PET-OMat-S (machine-learned potential) run on monoclinic nickel diphosphide, biaxial ε∥ = +1.5%, (010) plane finished: lowest optical phonon at the zone centre (negative if imaginary) = 118.5 cm⁻¹
DFT (PBEsol) run on AgSnSb2 (space group Cmmm) finished: volume = 25.4 Å³ per atom
HSE06 hybrid DFT run on Nb3W5 (space group Cmmm) finished: formation energy = -0.05 eV per atom
r2SCAN meta-GGA run on Al3Ga2PAs4 (space group Imm2), at 1 GPa finished: volume = 22.0 Å³ per atom
MS0 run on phosphorus pentaselenide (P2Se5) (space group Fdd2), with the lattice vectors of As2Se5 finished: calculated band gap = 2.48 eV
r2SCAN meta-GGA run on PbHg4S4Se (space group R3m), with the lattice vectors of CdHg4S4Se finished: lowest optical phonon at the zone centre (negative if imaginary) = -25.83 cm⁻¹
r²SCAN+rVV10 run on palmierite-type Ba3Nb2O8, biaxial ε∥ = -3%, (10-10) plane finished: volume = 16.7 Å³ per atom [experimental value: unstrained Ba3Nb2O8 (R-3m): volume 17.29 Å³/atom (diffraction)]
r2SCAN meta-GGA run on Ba2OsBiO6 (space group R-3) (remark: not the ground state; doubtful) finished: hole mass (harmonic mean over directions) = 2.057 m_e